MnNiAlSn (F-43m), on the lattice of MnNiGaSn by AM05 -> net spin moment 0.89 μ_B/atom
Ba2LaRuO6 (P-1) by LAK -> net spin moment 0.30 μ_B/atom
monoclinic Rb3FeSi2O7 (#15) by PBE+U -> net spin moment 0.00 μ_B/atom
alpha-NaMnO2 (#12) by HSE06 (remark: not the ground state) -> net spin moment 1.00 μ_B/atom
hexagonal WVS2Se2 (#187), +2% uniaxial strain parallel to [1-100] by PBE+D3(BJ) -> net spin moment 0.12 μ_B/atom
trigonal TiSiCSn (#156) by PBEsol -> net spin moment 0.00 μ_B/atom
orthorhombic CsScMnF6 (#74) by PBE+U -> net spin moment 0.00 μ_B/atom
CdCl2-type NiCl2, biaxial ε_∥ = -4.5%, (0001) plane by LDA+U -> net spin moment 0.67 μ_B/atom
tetragonal Fe2CoPd (#123), using the Fe2CoNi cell parameters by PBEsol (remark: doubtful) -> net spin moment 1.62 μ_B/atom
VMnZn6 (P4/mmm), -2.4% biaxial strain in the (001) plane, other dimensions held by AM05 -> net spin moment 0.19 μ_B/atom
MnNiAl2 (P4/mmm) by PBEsol -> net spin moment 0.50 μ_B/atom [expt.: Ni0.5Mn0.5Al (alloy, Pm-3m): saturation moment per atom = 0.385 μB (4 K, vibrating sample magnetometry)]
rutile-type CoF2, biaxial ε_∥ = -3.6%, (001) plane by r2SCAN+rVV10 -> net spin moment 0.00 μ_B/atom
cubic MnFeCr4S8 (#216), -2% uniaxial strain parallel to [110] by PBEsol (remark: not the ground state) -> net spin moment 1.44 μ_B/atom
trigonal WVSe2Te2 (#156) by PBEsol -> net spin moment 0.13 μ_B/atom
NiO, atomically thin sheet, -2% in-plane biaxial strain by HSE06 (remark: doubtful: the cells may be in different spin or electronic states, so their differences needn't come from the stated change) -> net spin moment 0.00 μ_B/atom
orthorhombic TiV2NbSe8 (#35) by BLYP -> net spin moment 0.22 μ_B/atom
orthorhombic CoAg3 (#25), +3% uniaxial strain parallel to [100] by PBEsol -> net spin moment 0.41 μ_B/atom
orthorhombic VTaO2Se2 (#65) by PBE -> net spin moment 0.00 μ_B/atom
rhombohedral MnBi2P2I2 (#166) by rev-vdW-DF2 -> net spin moment 0.71 μ_B/atom
monoclinic Li2MnFeO4 (#3) by optB88-vdW -> net spin moment 0.00 μ_B/atom
cubic LiSrTiH6 (#216) by PBE -> net spin moment 0.11 μ_B/atom
trigonal TaVSn2S6TeSe (#156) by HSEsol -> net spin moment 0.13 μ_B/atom
Co3Al (Immm) by PBE -> net spin moment 1.10 μ_B/atom
LuZn4FeO7 (P63/mmc) by PBE+U -> net spin moment 0.39 μ_B/atom